Task: estimate the r2SCAN result for O3-nickel dioxide.
Answer: formation energy -0.89 eV per atom

Q: What does r2SCAN give for PrMo₂Si₂C (P4/mmm)?
A: The formation energy is -0.48 eV per atom.

Q: What does r2SCAN give for Gd₂Mn₂Ni₅Cu₃ (Cmcm)?
A: The formation energy is -0.27 eV per atom.

Q: What does r2SCAN give for GeBrCl (P3m1)?
A: The formation energy is -0.68 eV per atom.

Task: estimate the r2SCAN result for cubic yttrium oxyfluoride (F4̄3m).
Answer: formation energy -4.16 eV per atom
As measured, YOF (R-3m) has a formation enthalpy of -1235 kJ/mol (powder, 298 K, oxide melt drop solution calorimetry).

Task: estimate the r2SCAN result for NiGe3P4 (I-42m).
Answer: formation energy -0.17 eV per atom

Q: What does r2SCAN give for Rb₂Zn₃Te₄ (Ibam)?
A: The formation energy is -0.84 eV per atom.

Task: estimate the r2SCAN result for HfTiSnO6 (Pna21).
Answer: formation energy -2.99 eV per atom

Task: estimate the HSE06+D3 result for TeSe₂ (R3̄m).
Answer: formation energy 0.09 eV per atom

Task: estimate the r2SCAN result for SmPd₅Ag₂ (I4/mmm).
Answer: formation energy -0.46 eV per atom

Q: What does PBEsol give for TiV₂C₃ (P3̄m1)?
A: The formation energy is -0.66 eV per atom.

Task: estimate the r2SCAN result for ZrNb6S8 (P-6m2).
Answer: formation energy -1.22 eV per atom